According to PET-MAD-S 1.6 (machine-learned potential), tetragonal Mg2Cd3ZnSe6 [P-4m2] has a volume per atom of 27 Å3/atom.
According to DFT-PBEsol, tetragonal CaTiPt2Sn [I-4m2] has a volume per atom of 20 Å3/atom.
According to DFT-HSE06, tetragonal LaPtGe2Si [I4mm] has a volume per atom of 19 Å3/atom.
At the r²SCAN+SOC level, LaIr2Al2 [I4/mmm] shows a volume per atom of 19 Å3/atom.
At the SevenNet-l3i5 (machine-learned potential) level, rhombohedral BeHgMg2S4 [R3m] shows a volume per atom of 22 Å3/atom.
According to PET-OMat-S (machine-learned potential), Zr2VMo3N6 [P312] has a volume per atom of 11 Å3/atom.
According to rVV10, monoclinic zirconium trisulfide (ZrS3) [P2_1/m] (-1.5% [010] uniaxial strain) has a volume per atom of 21 Å3/atom.
According to DFT-r2SCAN, Y2GeO5 [Cmc21] has a volume per atom of 13 Å3/atom. In experiments on Y2GeO5 (C2/c), the volume is 14.09 Å³/atom (300 K, diffraction).
According to N12, hexagonal CoGeN2 [P6_3/mmc] has a volume per atom of 10 Å3/atom.
According to GFN1-xTB (tight binding), Al3BP3As [Pmm2] (+1% biaxial strain in the (001) plane) has a volume per atom of 19 Å3/atom.
At the DFT-PBEsol level, monoclinic Ta2WGeSi5 [C2] shows a volume per atom of 14 Å3/atom.
At the WC level, trigonal RbAlAsH [P3m1] shows a volume per atom of 23 Å3/atom.